DFT results

| Crystal | Space group | Method | Result | experiment |
|---|---|---|---|---|
| cubic elemental selenium | Pm-3m | r2SCAN+D3 | average volume per atom 22 Å^3/atom | Se (P21/c): volume = 30.13 Å³/atom (diffraction) |
| monoclinic Fe3O2F5 | C2 | HSE06 | E_g (HSE06) 3.92 eV | - |
| rhombohedral CsK2Ag3Sb2 | R-3m | r2SCAN+rVV10 | ΔE_f -0.4 eV/atom | - |
| MgAgAu | P-3m1 | r²SCAN | ΔE_f -0.4 eV/atom | - |
| rhombohedral Mn2Fe4Co3Sn | R3m | PBE | site magnetic moment (max.) 2.95 Bohr magnetons; μ_0M 1.80 T; Fermi-level spin polarization magnitude 25 %; FM stabilisation energy against the most favourable competing order 72 meV per magnetic atom | - |
| orthorhombic LiZnSbO4 | Imma | r²SCAN | average volume per atom 11 Å^3/atom | - |
| B2 muriate of potash | Pm-3m | r²SCAN | crystal density 2.31 g/cc; formation energy with respect to competing phases 49 meV per atom; cohesive energy (E_coh) 3.26 eV/atom | KCl (Fm-3m): cohesive energy = 153.1 kcal/mol, or 3.32 eV per atom (298 K); KCl (sylvite, Fm-3m): density = 1.987 g/cm³ (single crystal, 298 K) |
| LiCa3 | P4/mmm | r²SCAN | average volume per atom 38 Å^3/atom | - |
| tetragonal LiYBe2F8 | I-4m2 | the Bethe-Salpeter equation (on r2SCAN's bands) | Bethe-Salpeter binding energy E_b of the first singlet exciton 2.712 eV; energy offset ΔE of the lowest optically bright exciton from the lowest singlet state 154 meV; total oscillator strength f_tot of the first bright exciton 0.28 per nm³; f_osc (first bright exciton, optimal polarization) 0.4 per nm³; E(S_1) − E(T_1) 182.0 meV | - |
| hexagonal La3CuSiS7 | P6_3 | r2SCANh | calculated min. direct gap 2.78 eV; crystal density 4.49 g/cc; formation energy with respect to competing phases -57 meV per atom | - |
| CsCl-type HfNi | - | PBE | ΔE_f -0.4 eV/atom | HfNi (Cmcm): formation enthalpy = -96.6 kJ/mol (298 K, direct synthesis calorimetry) |
| rhombohedral Eu2MgHfO6 | R3 | r²SCAN | average volume per atom 13 Å^3/atom | - |
| MoNiB | Pnma | r²SCAN | rigidity modulus 164 GPa; Young's modulus E 417 GPa | - |
| B2 HfRh | - | PBE | rigidity modulus 24 GPa; Young's modulus E 70 GPa | - |
| orthorhombic ScSnS2Br | Pnma | PBE | average volume per atom 27 Å^3/atom | - |
| hexagonal gallium monotelluride | P6_3/mmc | optB86b-vdW | crystal density 5.33 g/cc | GaTe (monoclinic, C2/m): density = 5.44 g/cm³ |
| Cs2O | Pbcn | PBE | total magnetic moment per atom 0.0 μB/atom | - |
| tetragonal La2SnTe3 | P4_2/nmc | r2SCAN+rVV10 | crystal density 6.83 g/cc; formation energy with respect to competing phases 37 meV per atom; cohesive energy (E_coh) 4.77 eV/atom | - |
| tetragonal Cu2GaBSe4 | I-4 | r²SCAN | total magnetic moment per atom 0.0 μB/atom | - |
| Cu3PSe3S | Pmn21 | HSE06 | calculated bandgap 1.4 eV | - |
| tetragonal Ba2TiReO6 | P4/mmm | r²SCAN | calculated bandgap 1.2 eV | - |
| hexagonal lithium cadmium borate | - | r2SCANh | average volume per atom 11 Å^3/atom | volume = 10.88 Å³/atom (diffraction) |
| PbBi2O4 | P-1 | r2SCAN+rVV10 | average volume per atom 19 Å^3/atom | - |
| orthorhombic NaPt4As2 | Amm2 | r²SCAN | average volume per atom 20 Å^3/atom | - |